half-Heusler MnPdSb was studied in PBE, where its formation energy per atom equals -0.23 eV/atom.
Within r2SCAN, vanadium(III) oxide hydroxide (space group Pnma) is found to have a calculated density of 3.99 g/cm3, an energy relative to competing phases of -15 meV per atom and a cohesive energy Ec of 5.24 eV/atom. Measurements on it find a density of 4 g/cm³ (montroseite).
KNa(NO3)2 (space group Cc) was studied in r2SCANh, where its mean atomic volume equals 13.6 Å³ per atom.
Within PBE, BaHfCl6 (space group R-3) is found to have a calculated density of 3.36 g/cm3 and a cohesive energy Ec of 4.26 eV/atom.
CaSc2ZnN (space group P4/mmm) was studied in r2SCAN, where its highest magnetic moment on any atom equals 0.06 μ_B, its μ0M equals 0.05 T, its absolute DOS spin polarization at EF equals 16 % and its energy change from FM to the most stable non-FM ordering equals 1 meV per magnetic atom.
Sr2PdTeO6 (space group P2_1/c) was studied in r2SCAN, where its theoretical smallest valence-to-conduction band separation at the same k-point equals 0.99 eV.
Rb7CuF9 (space group C2/m) was studied in r2SCAN, where its formation energy per atom equals -2.69 eV/atom.
Ba2NiIrO6 (space group Fm-3m) was studied in r2SCAN+U, where its calculated density equals 7.90 g/cm3 and its energy relative to competing phases equals -27 meV per atom.
Within r2SCAN+rVV10, Cd2SnSe4 (space group Imma) is found to have a calculated density of 5.92 g/cm3, an energy relative to competing phases of 51 meV per atom and a cohesive energy Ec of 2.97 eV/atom.
Mg2MnCrO6 (space group P1) was studied in r2SCAN+U, where its mean atomic volume equals 9.7 Å³ per atom.
Be2(BO3)F (space group R-3c) was studied in r2SCAN, where its shear modulus G equals 57 GPa and its Young's modulus equals 149 GPa.
Within r2SCAN+U, CaCoO2 (space group I-42d) is found to have a net magnetization of 0.00 Bohr magnetons per atom.
LiV(OH)6 (space group R3) was studied in r2SCAN+U+rVV10, where its net magnetization equals 0.00 Bohr magnetons per atom.
Within r2SCAN, Sc2InGa (space group Pmmm) is found to have a net magnetization of 0.00 Bohr magnetons per atom.
LiCoFeO3 (space group C2/c) was studied in r2SCAN+U fit to orders, where its Weiss temperature θ from a fit to spin-configuration energies equals -315 K.
Within PBE, SmPtGe (space group Pnma) is found to have a formation energy per atom of -1.09 eV/atom.
Within r2SCAN, IrBS3 (space group P-31m) is found to have a calculated density of 6.00 g/cm3, a cohesive energy Ec of 4.89 eV/atom and a total DOS at the Fermi energy of 0.182 per eV per atom.
Within r2SCAN, ZrTa2B6 (space group P6_3/mmc) is found to have a net magnetization of 0.00 Bohr magnetons per atom.
Na6Ni3Sn7O20 (space group Pm) was studied in r2SCAN+U (remark: the magnetic order is undecided), where its highest magnetic moment on any atom equals 1.64 μ_B, its μ0M equals 0.05 T and its energy change from FM to the most stable non-FM ordering equals -7 meV per magnetic atom.
Within r2SCAN+rVV10, strontium magnesium tetrafluoride (space group Cmc2_1) is found to have a mean atomic volume of 13.1 Å³ per atom. Experiment gives SrMgF4 (P21) a volume of 13.31 Å³/atom (298 K, diffraction).
Within r2SCAN+rVV10, RbNaPtSe2 (space group Cmc2_1) is found to have a mean atomic volume of 26.0 Å³ per atom.
Lu4O4TeSe (space group Cmmm) was studied in rev-vdW-DF2, where its mean atomic volume equals 17.4 Å³ per atom.
Within r2SCAN, Eu2Ga3Ge (space group P6/mmm) is found to have a shear modulus G of 46.2 GPa and a Young's modulus of 109 GPa.
Within r2SCAN, MnIrSn (space group P4/nmm) is found to have a net magnetization of 1.42 Bohr magnetons per atom.
Within r2SCAN, PrB2O4Cl (space group P-1) (remark: 4f moments left out) is found to have a net magnetization of 0.00 Bohr magnetons per atom.
EuNi4Cu (space group P6/mmm) was studied in r2SCAN, where its net magnetization equals 0.85 Bohr magnetons per atom.
Within r2SCAN, KMnP (space group P4/nmm) is found to have a calculated density of 3.04 g/cm3, an energy relative to competing phases of -133 meV per atom and a cohesive energy Ec of 3.19 eV/atom.
Within r2SCAN+rVV10, Mg2TiO3(TeO3) (space group R-3) is found to have a formation energy per atom of -2.61 eV/atom.
Tc4N3 (space group I4/mmm) was studied in r2SCAN, where its calculated density equals 9.67 g/cm3, its energy relative to competing phases equals 384 meV per atom, its cohesive energy Ec equals 5.43 eV/atom and its total DOS at the Fermi energy equals 0.84 per eV per atom.
Y2CuTe3I (space group P3m1) was studied in r2SCAN+rVV10, where its mean atomic volume equals 31.7 Å³ per atom.
Li2MnO3 (space group R-3m) was studied in r2SCAN+U, where its formation energy per atom equals -2.02 eV/atom. Experimentally, Li2MnO3 (C2/m) has a formation enthalpy of -1230 kJ/mol, or -2.13 eV/atom (powder, quoted experimental value).
Within PBE, Na2MgCl4 (space group Pbam) is found to have a bulk modulus K of 26 GPa.